## BiOF [R-3m], -3.6% biaxial strain in the (0001) plane
SevenNet-l3i5 (machine-learned potential) results
V/N: 15.5 Å³ per atom
measured: unstrained BiOF (P4/nmm): volume = 14.66 Å³/atom (diffraction)

## ordered In0.125Ga0.75Al0.125N [#111], (001) biaxial strain, ε = -2.4%
DFT-PBE results
a-axis lattice constant: 4.483 angstrom
unit cell dimension c: 9.401 angstrom
crystallographic density Dx: 5.908 g cm⁻³
mean nearest-neighbour distance: 1.950 angstrom
smallest first-neighbour distance of nitrogen: 1.896 angstrom
distance from N to its farthest first-shell neighbor: 2.119 angstrom